We ran DFT (r2SCAN) on MnAl3Ge in I4/mmm and found that its formation energy per atom is -0.03 eV per atom. When NiIn3O6 in P-31m is calculated with r²SCAN+U, the formation energy per atom is -1.55 eV per atom. When Ta6Nb5Ir in Immm is calculated with DFT (r2SCAN), the formation energy per atom is -0.17 eV per atom. When the Y-Ag-In compound YAgIn in No. 62 (ISPIN = 1) is calculated with DFT (r2SCAN), the formation energy per atom is -0.50 eV per atom. When zirconium oxide sulfide in No. 189 is calculated with DFT (r2SCAN), the formation energy per atom is -2.41 eV per atom. We ran r²SCAN+rVV10 on cobaltous sulfide in No. 160 (ISPIN = 1) and found that its formation energy per atom is -0.39 eV per atom. Experimentally, CoS (P63/mmc) has a formation enthalpy of -20.2 kcal/mol (298 K). We ran r²SCAN+rVV10 on Ti3NbP5 in P21/m and found that its formation energy per atom is -1.07 eV per atom. We ran DFT (r2SCAN) on La2CuSiN4 in No. 12 and found that its formation energy per atom is -1.06 eV per atom. When Ba2Sb2Te5 in No. 139 is calculated with DFT (r2SCAN), the formation energy per atom is -0.78 eV per atom. We ran DFT (r2SCAN) on the sodium titanium vanadium oxide NaTiVO5 in No. 14 (ISPIN = 1) and found that its formation energy per atom is -2.80 eV per atom. When the zinc gallium tin oxide ZnGa2SnO6 in No. 146 (ISPIN = 1) is calculated with DFT (r2SCAN), the formation energy per atom is -1.89 eV per atom. We ran DFT (r2SCAN) on rubidium polyphosphate in No. 1 and found that its formation energy per atom is -2.40 eV per atom. Experiment gives RbPO3 (P21/c) a formation enthalpy of -1237 kJ/mol (298.15 K, National Bureau of Standards evaluation of decomposition pressures).